Simulation summary

## Mn₂IrZn₂PtAl₂ (P-4m2)
DFT-PBEsol results
lowest zone-center optical phonon frequency (negative if imaginary): -55.67 cm-1

## BaSrCo₄C₄ (I422)
r2SCAN+rVV10 results
ΔHf: 0.19 eV per atom

## Pd2Cd (C2/m)
DFT-PBEsol results
ΔHf: -0.33 eV per atom

## LaLuK2F8 (P4/mmm)
hybrid DFT (HSE06) results
theoretical smallest direct gap: 8.694 eV

## YMn₂C₂ (I4/mmm), antiferromagnetic order between adjacent (100) planes
TASK results
mean density of states in a window of roughly ±0.4 eV centred on EF: 0.491 states/eV per atom
maximum local spin moment: 2.465 μB

## URuB₄ (Cmmm)
DFT (LDA) results
remark: doubtful: the average over energy may be far from the value at the Fermi level itself, and can even change the other way
mean density of states in a window of roughly ±0.4 eV centred on EF: 0.935 states/eV per atom

## Ta₆CrMo₅ (Immm)
DFT (r2SCAN) results
a: 4.518 Å
length of lattice vector b: 6.391 Å
c-axis lattice parameter: 13.57 Å
calculated density: 13.71 g/cc
average nearest-neighbor distance ⟨dNN⟩: 2.750 Å
shortest Cr–neighbor distance in the first coordination shell: 2.744 Å

## tetragonal BiOBr (P4/nmm), -4.5% biaxial strain in the (001) plane
PET-OMAD-S+D3(BJ) (machine-learned potential) results
remark: doubtful: it relaxed to a cell whose proportions differ from the given one's by over 8%
energy relative to the unstrained structure: 36.49 meV atom⁻¹
average in-plane normal stress (+ tensile, − compressive): -6.681 GPa

## U₂Rh₂Ga (P4/mbm)
DFT-PBEsol results
transverse elastic wave velocity in the polycrystal: 1.595 km/s
Debye temperature from elastic wave velocities: 202.2 K

## In2Ga3As3Sb2 (R3m), -0.75% uniaxial strain along [0001]
DFT-PBEsol results
energy relative to the unstrained structure: 0.501 meV atom⁻¹
uniaxial stress σ (positive in tension): -0.735 GPa

## TiRh₇ (Fm-3m), -2% isotropic strain within the (110) plane
DFT-PBEsol results
average volume per atom: 13.2 A^3/atom

## Ti₈Fe₆IrRh (I4/mmm)
DFT (r2SCAN) results
remark: doubtful
a: 4.240 Å
c-axis lattice parameter: 24.19 Å
calculated density: 7.737 g/cc
average nearest-neighbor distance ⟨dNN⟩: 2.572 Å

## LaAu₂CdGa₂ (P-3m1), -1.5% uniaxial deformation along [0001]
DFT (r2SCAN) results
mean density of states in a window of roughly ±0.2 eV centred on EF: 0.471 states/eV per atom
uniaxial stress σ (positive in tension): -0.993 GPa

## Sn₆Ge₃Si₅ (R3m)
DFT (r2SCAN) results
a: 4.223 Å
c-axis lattice parameter: 72.79 Å
calculated density: 4.745 g/cc
average nearest-neighbor distance ⟨dNN⟩: 2.528 Å

## TiAl3-type InPd3 (I4/mmm)
AM05 results
theoretical VBM–CBM gap: 0.00 eV

## WIr₂Co (Ama2)
DFT (r2SCAN) results
mean density of states in a window of roughly ±0.2 eV centred on EF: 0.712 states/eV per atom
Voigt–Reuss–Hill shear modulus: 177.9 GPa
Hill-averaged Young's modulus: 457.1 GPa
Poisson's ratio (Voigt–Reuss–Hill average): 0.285
polycrystalline longitudinal elastic wave velocity vl: 5.542 km/s
transverse elastic wave velocity in the polycrystal: 3.041 km/s

## Ga₄P₃Bi (I-42m)
GFN1-xTB (tight binding) results
Voigt–Reuss–Hill shear modulus: 28.60 GPa
Hill-averaged Young's modulus: 73.53 GPa
c11: 84.58 GPa
c12: 43.52 GPa
c13: 43.42 GPa
c33: 84.37 GPa

## Ba₂OSe (P4/nmm)
DFT (LDA) results
theoretical smallest direct gap: 2.015 eV

## Sr10N4SeS3 (P1), -1% biaxial strain in the (010) plane
DFT (r2SCAN) results
conduction-band effective mass: 0.31 m0

## CaSnC₂O₆ (R-3), +3% isotropic strain within the (0001) plane
DFT-PBEsol results
average volume per atom: 13.2 A^3/atom

## Ag2CuAu9 (C2/m)
mBEEF results
remark: doubtful: it includes the strain energy of another functional's geometry
ΔHf: -0.05 eV per atom

## lead zirconium oxide (P4mm), with the lattice vectors of PbSnO₃
rSCAN results
conduction-band effective mass: 0.31 m0

## Sr₂Cu₂O₅ (Pbam), +2.4% uniaxial deformation along [100]
DFT (r2SCAN) results
average volume per atom: 12.4 A^3/atom

## C₂₄H₁₅F₆O₈BiS₈ (P-1)
rVV10 results
ΔHf: -0.49 eV per atom

## α-tetrafluoromethane, under 4 GPa pressure
HSE06+BSE results
binding energy of the first direct exciton: 3.380 eV
energy of the first bright exciton: 10.15 eV
refractive index n at 589 nm with electron-hole interaction: 1.402

## B2 CoFe
DFT (r2SCAN) results
average volume per atom: 11.4 A^3/atom
measured: volume 11.66 Å³/atom (diffraction)

## La₂Pt₃Hg₃ (Amm2)
optB88-vdW results
ΔHf: -0.87 eV per atom

## VTiSi4 (F222), +1.5% biaxial strain in the (001) plane
DFT (r2SCAN) results
longest V bond length in the first coordination shell: 2.774 Å
relative change in the (001) interplanar spacing: -0.483 %

## Nb₄SO₇ (R3)
DFT-PBEsol results
average volume per atom: 11.1 A^3/atom

## uranium diantimonide (P4/nmm)
PET-OMat-S (machine-learned potential) results
remark: not the ground state
average volume per atom: 27.0 A^3/atom
measured: volume 26.59 Å³/atom (diffraction)

## Ti₃NbSiC₂ (Cmcm)
DFT (r2SCAN) results
ΔHf: -0.89 eV per atom

## HfSiO4 (I41/amd), +1.5% uniaxial strain along [110]
DFT-PBEsol results
remark: doubtful
conduction-band effective mass: 1.53 m0